VFe$_3$ [I4/mmm]; PBEsol (remark: doubtful); volume per atom 11.3 Å³/atom
Zr$_7$Cr$_6$ [R$\bar{3}$m]; MACE-MPA-0 (machine-learned potential) (remark: without LO-TO splitting); highest Γ-point phonon frequency 189 cm⁻¹
Eu$_2$O$_3$ [P$\bar{3}$m1], constrained to the Lu$_2$O$_3$ lattice; PBEsol; net magnetic moment μ 2.40 μB/atom
Y$_2$CBrCl [Cm], R3m atomic arrangement; PET-OMAD-S+D3(BJ) (machine-learned potential); configurational energy (P1 ordering taken as zero) 0.299 meV per atom
Co$_2$NiAg$_3$ [P3m1], under biaxial strain of +2% in the (0001) plane; EAM (force field); strain energy 7.898 meV per atom; average in-plane stress (σ$_{xx}$ + σ$_{yy}$)/2 (tensile > 0) 4.204 GPa
Zr$_2$SnTiTe$_8$ [C2/m], under biaxial strain of +3% in the (001) plane; LDA; density of states within about 0.4 eV of the Fermi energy 0.494 states/eV per atom
Sc$_2$Ti$_3$N$_4$ [P$\bar{3}$m1], under biaxial strain of +2% in the (0001) plane; MACE-MPA-0 (machine-learned potential); strain energy 12.52 meV per atom; average in-plane stress (σ$_{xx}$ + σ$_{yy}$)/2 (tensile > 0) 8.478 GPa
Au$_2$GeSe$_3$ [Cmc2$_1$], under biaxial strain of -1.5% in the (100) plane; rev-vdW-DF2; electron effective mass 0.30 m_0
BaRhO$_6$Br [P312]; MACE-MPA-0 (machine-learned potential); heat of formation -0.97 eV atom⁻¹
Sc$_3$Hf$_3$MnTeSe [P$\bar{6}$], FM; PBEsol; cell length a 7.567 Å; unit-cell parameter c 3.561 Å; calculated density 8.763 g/cm^3; mean distance to the closest neighbouring atom 2.723 Å
Mg8Al [I4/mmm]; HSE06; density of states within about 0.2 eV of the Fermi energy 0.335 states/eV per atom
Sc$_3$BiN$_2$ [P6$_3$/mmc]; r2SCAN; calculated density 6.621 g/cm^3; mean distance to the closest neighbouring atom 2.378 Å; cell length a 3.329 Å; unit-cell parameter c 19.44 Å; mean Bi-site bond distance (CN = 12) 3.220 Å
Nb4TiC3 [P63/mmc], at 8 GPa; PBEsol; density of states within about 0.4 eV of the Fermi energy 0.657 states/eV per atom
Sn$_3$Si$_3$C$_4$Ge$_2$ [P3m1]; rVV10; computed energy gap 0.00 eV
BiSbO$_4$ [I4$_1$/amd]; r2SCAN; calculated density 6.889 g/cm^3; mean distance to the closest neighbouring atom 1.968 Å; cell length a 7.438 Å; unit-cell parameter c 6.879 Å; mean Sb-site bond distance (CN = 4) 1.886 Å
rock-salt InP [Fm-3m]; LDA; density of states within about 0.2 eV of the Fermi energy 0.520 states/eV per atom; average v$_F$ 7.784 10⁵ m/s
Heusler FeCo$_2$Ge [Fm$\bar{3}$m], under biaxial strain of -2% in the (110) plane; r2SCAN; volume per atom 11.3 Å³/atom
Ni [Fm-3m], +1.5% biaxial strain in the (110) plane; LDA; volume per atom 10.2 Å³/atom; vs experiment: unstrained Ni (Fm-3m): volume 10.94 Å³/atom (diffraction)
SrCa$_2$Cr$_3$Ni$_3$P$_6$ [F222], under an applied pressure of 3 GPa; HSE06; density of states within about 0.4 eV of the Fermi energy 0.335 states/eV per atom
In$_2$Al$_2$STe$_3$ [P3m1], under biaxial strain of +2% in the (0001) plane; HSE06+D3; electron effective mass 0.20 m_0
CdSb4Te7 [P-3m1]; HSE06; computed energy gap 0.46 eV
Sb$_8$S$_9$ [R$\bar{3}$m], -2.4% axial strain along [1$\bar{1}$00] at fixed cross-section; r2SCAN+D3(BJ); computed energy gap 0.00 eV
CuB2GeO6 [R-3]; PBEsol; heat of formation -1.81 eV atom⁻¹
HfPtS$_4$ [P1], under an applied pressure of 6 GPa; r2SCAN0; computed energy gap 1.95 eV